Calculated properties

Experiment gives Co3Mo (P63/mmc) a formation enthalpy of -21.2 kJ/mol (298 K, solid-electrolyte emf data). D019 Co<sub>3</sub>Mo was studied in DFT (PBEsol), where its formation enthalpy equals -0.1 eV per atom.

Within DFT (PBEsol), AsLi<sub>2</sub>Se<sub>4</sub>Tl (space group I-42m, #121) is found to have a formation enthalpy of -0.6 eV per atom.

Ga<sub>4</sub>S<sub>3</sub>SeTe<sub>2</sub> (space group Cm, #8) was studied in r2SCAN meta-GGA, where its formation enthalpy equals -0.7 eV per atom.

Br<sub>2</sub>Cl<sub>4</sub>Rb<sub>2</sub>Sn (space group I4/mmm, #139) was studied in r2SCAN+D3(BJ)-ATM, where its formation enthalpy equals -1.7 eV per atom.

IrScY (space group P-62m, #189) was studied in HSE06 hybrid DFT (remark: doubtful: it includes the strain energy of another functional's geometry), where its formation enthalpy equals -0.8 eV per atom.

Al<sub>3</sub>Ni<sub>2</sub>Pt<sub>2</sub>Si<sub>5</sub> (space group Fmm2, #42) was studied in r2SCAN meta-GGA, where its formation enthalpy equals -0.6 eV per atom.

Cu<sub>2</sub>GaInPt<sub>4</sub> (space group I4/mmm, #139) was studied in SCAN (remark: doubtful: it includes the strain energy of another functional's geometry), where its formation enthalpy equals -0.5 eV per atom.

Al<sub>2</sub>BaSn<sub>2</sub> (space group P4/nmm, #129) was studied in rev-vdW-DF2 (remark: doubtful: it includes the strain energy of another functional's geometry), where its formation enthalpy equals -0.3 eV per atom.

Within TM, NbSe3 (space group P21/m) (remark: doubtful: it includes the strain energy of another functional's geometry) is found to have a formation enthalpy of -0.7 eV per atom.

Within PET-OMAD-S (machine-learned potential), V2IrRh5 (space group Amm2) is found to have a formation enthalpy of -0.4 eV per atom.

AuCa<sub>5</sub>Pd<sub>4</sub> (space group P4/mmm, #123) was studied in r2SCAN meta-GGA, where its formation enthalpy equals -0.7 eV per atom.

Measurements on Al3Zr5 (I4/mcm) find a formation enthalpy of -384 kJ/mol (Knudsen effusion). Al<sub>3</sub>Zr<sub>5</sub> (space group I4/mcm, #140) was studied in MACE-MPA-0 (machine-learned potential), where its formation enthalpy equals -0.4 eV per atom.

Al<sub>2</sub>Au<sub>2</sub>Zn (space group Pmmn, #59) was studied in r2SCAN+rVV10+SOC (remark: doubtful: it includes the strain energy of another functional's geometry), where its formation enthalpy equals -0.4 eV per atom.

Gd<sub>6</sub>MoO<sub>12</sub> (space group R-3, #148) was studied in r2SCAN meta-GGA (remark: doubtful: it includes the strain energy of another functional's geometry), where its formation enthalpy equals -3.5 eV per atom.

AsGa<sub>3</sub>NP (space group Imm2, #44) was studied in PET-OMAD-S+D3(BJ) (machine-learned potential), where its formation enthalpy equals -0.2 eV per atom.

K2CdSbH (space group P21/m) was studied in DFT (PBEsol), where its formation enthalpy equals -0.3 eV per atom.

Within rev-vdW-DF2, IO<sub>2</sub>Ta (space group Cmcm, #63) is found to have a formation enthalpy of -2.4 eV per atom.

Within r2SCAN meta-GGA, GeRhTe (space group Pbca, #61) is found to have a formation enthalpy of -0.5 eV per atom.

Ga2SiTe (space group I-42d) was studied in PET-OMAD-S (machine-learned potential), where its formation enthalpy equals -0.1 eV per atom.

AgAl<sub>8</sub>AuNi<sub>2</sub>Sr<sub>4</sub> (space group Cm, #8) was studied in DFT (PBEsol), where its formation enthalpy equals -0.4 eV per atom.

PtAu4Ag4 (space group I4/mmm) was studied in SOGGA (remark: doubtful: it includes the strain energy of another functional's geometry), where its formation enthalpy equals 0.0 eV per atom.

Ta3NbCo8Ga4 (space group Pm-3m) was studied in WC (remark: doubtful: it includes the strain energy of another functional's geometry), where its formation enthalpy equals -0.4 eV per atom.

Within PBEsol+D3, Al<sub>5</sub>As<sub>3</sub>Sb<sub>2</sub> (space group Imm2, #44) (remark: doubtful: it includes the strain energy of another functional's geometry) is found to have a formation enthalpy of -0.3 eV per atom.

Within r2SCAN+rVV10, YSc2N3 (space group P4/nmm) (remark: doubtful: it includes the strain energy of another functional's geometry) is found to have a formation enthalpy of -2.2 eV per atom.